Calculated properties

crystal, space group, case, method, result, observed
Hg4Te3S, #215, -, DFT-PBE, shear modulus (Hill average) 11.94 GPa; Young's modulus (Hill average) 32.40 GPa; highest zone-centre vibration of the computed cell 199.0 cm⁻¹; energy of mixing from HgTe and HgS in the F-43m structure 21.11 meV/atom; Poisson's ratio (Hill average) 0.357; longitudinal speed of sound in a polycrystal 2.692 km/s, -
tetragonal KHF2, -, under an applied pressure of 8 GPa, PET-OMAD-S (machine-learned potential), shear modulus (Hill average) 13.99 GPa; Young's modulus (Hill average) 39.17 GPa; elastic constant C11 96.27 GPa; elastic constant C12 66.90 GPa; elastic constant C13 48.47 GPa; elastic constant C33 76.90 GPa, -
NbTiMo2, #225, -, PET-MAD-S 1.6 (machine-learned potential), shear modulus (Hill average) 39.22 GPa; Young's modulus (Hill average) 108.1 GPa; elastic constant C11 213.4 GPa; elastic constant C12 116.2 GPa; elastic constant C44 33.96 GPa; Poisson's ratio (Hill average) 0.379, -
rutile MgF2, -, under an applied pressure of 3 GPa, DFT-PBEsol, shear modulus (Hill average) 52.37 GPa; Young's modulus (Hill average) 136.4 GPa; elastic constant C11 148.9 GPa; elastic constant C12 110.2 GPa; elastic constant C13 75.48 GPa, "MgF2 (P42/mnm) at ambient pressure: shear modulus = 53.9 GPa, Young's modulus = 140 GPa (single crystal), C11 = 138 GPa (single crystal), C12 = 90.03 GPa (single crystal, 300 K); MgF2 (tetragonal, P42/mnm) at ambient pressure: C13 = 61.5 GPa (single crystal, 298 K)"
NaCl-type KI, -, -, DFT-PBEsol, shear modulus (Hill average) 6.12 GPa; Young's modulus (Hill average) 15.73 GPa; elastic constant C11 29.62 GPa; elastic constant C12 3.48 GPa; elastic constant C44 3.48 GPa, "shear modulus = 5.96 GPa (NaCl structure, polycrystal, 298 K, Voigt-Reuss-Hill average of single-crystal constants, from single-crystal elastic constants), Young's modulus = 14 GPa, C11 = 27.5 GPa (single crystal, 300 K), C12 = 4.5 GPa (cubic, single crystal, 300 K), C44 = 3.64 GPa (ultrasonic pulse technique)"
Al2PAs, #115, -, PET-OMAD-S (machine-learned potential), shear modulus (Hill average) 38.87 GPa; Young's modulus (Hill average) 99.43 GPa; elastic constant C11 135.1 GPa; elastic constant C12 33.19 GPa; elastic constant C13 57.51 GPa; elastic constant C33 108.7 GPa, -
TiTaW2, P4mm, -, SevenNet-0 (machine-learned potential), shear modulus (Hill average) 21.83 GPa; Young's modulus (Hill average) 63.21 GPa; elastic constant C11 246.3 GPa; elastic constant C12 181.9 GPa; elastic constant C13 174.1 GPa; elastic constant C33 253.9 GPa, -
Ge3Si, #115, -, DFT-PBEsol, shear modulus (Hill average) 53.31 GPa; Young's modulus (Hill average) 129.1 GPa; elastic constant C11 153.2 GPa; elastic constant C12 21.97 GPa; elastic constant C13 48.19 GPa, -